DFT results

Formula & Symmetry & System & Method & Remark & Result & observed \\
\hline
rhombohedral WMo & R$\bar{3}$m, rhombohedral & - & WC & doubtful: it includes the strain energy of another functional's geometry & energy relative to the Cmm2 phase 406.8 meV atom⁻¹ & - \\
tetragonal PrBiSe$_2$Cl$_2$ & P4mm, tetragonal & lattice fixed to that of PrBiTe$_2$Cl$_2$ & PBE+D3(BJ) & - & magnetic moment per atom 0.3 μB/atom & - \\
wurtzite MgTe & - & uniaxial strain ∥ [0001]: +2.4%, transverse dimensions constant & GGA-PBE & - & strain energy 3.356 meV atom⁻¹; uniaxial normal stress (compression negative) 1.311 GPa & - \\
rhombohedral CdHfO$_3$ & R3c, rhombohedral & - & GGA-PBEsol & doubtful & lattice parameter c 14.38 Å & - \\
rhombohedral ZrTaSi$_2$ & R$\bar{3}$m, rhombohedral & - & r²SCAN & - & mean density of states in a window of roughly ±0.2 eV centred on E$_F$ 0.535 states/eV per atom; Fermi-surface average of v$_F$ 4.579 10⁵ m/s & - \\
spinel Sn$_2$SiN$_4$ & - & - & MACE-MPA-0 (machine-learned potential) & - & bulk modulus K 196 GPa & - \\
orthorhombic RhCu$_3$ & Cmme, orthorhombic & - & GGA-PBE & doubtful: it includes the strain energy of another functional's geometry & formation energy 0.1 eV per atom & - \\
monoclinic SrMnInF$_7$ & C2/c, monoclinic & - & PBE+U & - & atomic volume 14 A^3/atom & - \\
La2PtSi6 & Amm2 & - & GGA-PBEsol & - & mean density of states in a window of roughly ±0.2 eV centred on E$_F$ 0.365 states/eV per atom & - \\
tetragonal RbNbO$_3$ & P4mm, tetragonal & - & HSE06@PBE & doubtful: the cells may differ in a second way, such as a distortion that only some of them made, so their differences needn't come from the stated change & theoretical direct band gap 4.587 eV & - \\
hexagonal CsFeZn$_3$F$_9$ & P$\bar{6}$c2, hexagonal & - & PBE+U & - & a-axis lattice constant 7.561 Å; lattice parameter c 11.17 Å & - \\
monoclinic SnGe$_3$S$_4$ & Pm, monoclinic & - & GGA-PBEsol & - & theoretical direct band gap 1.127 eV & Ge0.75Sn0.25S (Pnma): smallest direct gap = 1.43 eV (nanostructure, diffuse reflectance) \\
MoSeTe & - & 2D slab & optB88-vdW & - & lowest zone-center optical phonon frequency (negative if imaginary) 130.8 cm-1 & - \\
cubic Mo$_3$Ni$_2$C & P4$_1$32, cubic & - & GGA-PBE & - & largest local spin magnetic moment μ$_{spin}$ 0.000 μB & - \\
monoclinic InAl$_3$NAs$_3$ & Cm, monoclinic & under biaxial strain of +3% in the (001) plane & GGA-PBEsol & - & atomic volume 21 A^3/atom & - \\
wurtzite InN & P63mc & +3% biaxial strain in the (10-10) plane & GGA-PBEsol & - & lowest zone-center optical phonon frequency (negative if imaginary) 81.94 cm-1 & - \\
tetragonal PtCo$_2$Al$_6$ & P4/mmm, tetragonal & - & GGA-PBE & - & mean density of states in a window of roughly ±0.2 eV centred on E$_F$ 0.513 states/eV per atom & - \\
orthorhombic SnHgSeTe & Pmm2, orthorhombic & uniaxial strain ∥ [001]: -3%, transverse dimensions constant & GGA-PBEsol & - & mean density of states in a window of roughly ±0.2 eV centred on E$_F$ 0.230 states/eV per atom; Fermi-surface average of v$_F$ 7.238 10⁵ m/s; strain energy 3.852 meV atom⁻¹; uniaxial normal stress (compression negative) -1.631 GPa & - \\
rhombohedral Sc$_2$O$_3$ & R$\bar{3}$c, rhombohedral & - & GGA-PBE & - & a-axis lattice constant 5.372 Å; lattice parameter c 14.36 Å; crystallographic density D$_x$ 3.830 g/cm³; average nearest-neighbour interatomic distance 2.079 Å & Sc2O3 (cubic, Ia-3): density = 3.86 g/cm³ (293 K) \\
defect chalcopyrite CdAl2S4 & I-4 & -1% biaxial strain in the (110) plane & GGA-PBEsol & - & strain energy 1.290 meV atom⁻¹; ⟨σ$_∥$⟩ (tension positive) -0.845 GPa & - \\
monoclinic RuPdNi$_2$Ge$_4$ & Pm, monoclinic & - & SCAN & - & mean density of states in a window of roughly ±0.2 eV centred on E$_F$ 0.314 states/eV per atom & - \\
rhombohedral SnZnTe$_2$ & R$\bar{3}$m, rhombohedral & - & LDA & - & mean density of states in a window of roughly ±0.2 eV centred on E$_F$ 0.322 states/eV per atom; Fermi-surface average of v$_F$ 8.265 10⁵ m/s & - \\
monoclinic Ge$_8$Se$_3$Te$_5$ & Cm, monoclinic & under biaxial strain of -1.5% in the (001) plane & HSE06@PBE & - & theoretical band gap 0.6 eV & - \\
tetragonal Cs$_2$AgBiBr$_6$ & P4/mmm, tetragonal & uniaxial strain ε = +1.5% along [100] & PET-OMAD-S (machine-learned potential) & - & atomic volume 37 A^3/atom & - \\
stannite-type Cu$_2$FeSnSe$_4$ & - & uniaxial strain ε = -0.5% along [110] & GGA-PBEsol & - & magnetic moment per atom 0.5 μB/atom & - \\
orthorhombic GaAlN$_2$ & Pmn2$_1$, orthorhombic & uniaxial strain ε = +1.2% along [100] & WC & - & effective mass of electrons 0.24 m_0 & - \\
monoclinic YLuO$_3$ & P2$_1$/m, monoclinic & lattice fixed to that of LaLuO$_3$ & LDA & - & theoretical band gap 3.7 eV & - \\
trigonal VCr$_7$N$_8$ & P3m1, trigonal & - & optB88-vdW & - & mean density of states in a window of roughly ±0.4 eV centred on E$_F$ 0.630 states/eV per atom & - \\
trigonal Si$_3$Ge$_2$Sn & P3m1, trigonal & under biaxial strain of +2.4% in the (10$\bar{1}$0) plane & GFN1-xTB (tight binding) & - & atomic volume 25 A^3/atom & - \\
orthorhombic Fe$_2$CoNi & Pmmm, orthorhombic & - & r²SCAN+rVV10 & - & mean density of states in a window of roughly ±0.2 eV centred on E$_F$ 0.785 states/eV per atom; Fermi-surface average of v$_F$ 3.587 10⁵ m/s; near-E$_F$ spin polarization -66.34 %; largest local spin magnetic moment μ$_{spin}$ 2.791 μB & - \\
tetragonal SrCaTi$_2$O$_6$ & P4/mmm, tetragonal & under an applied pressure of 5 GPa & rigid-ion Morse (force field) & - & atomic volume 11 A^3/atom & - \\
tetragonal Nb$_2$SiC & P4/mmm, tetragonal & under biaxial strain of +2% in the (001) plane & GGA-PBE & - & mean density of states in a window of roughly ±0.2 eV centred on E$_F$ 0.552 states/eV per atom; Fermi-surface average of v$_F$ 5.456 10⁵ m/s; strain energy 15.96 meV atom⁻¹; ⟨σ$_∥$⟩ (tension positive) 8.726 GPa & - \\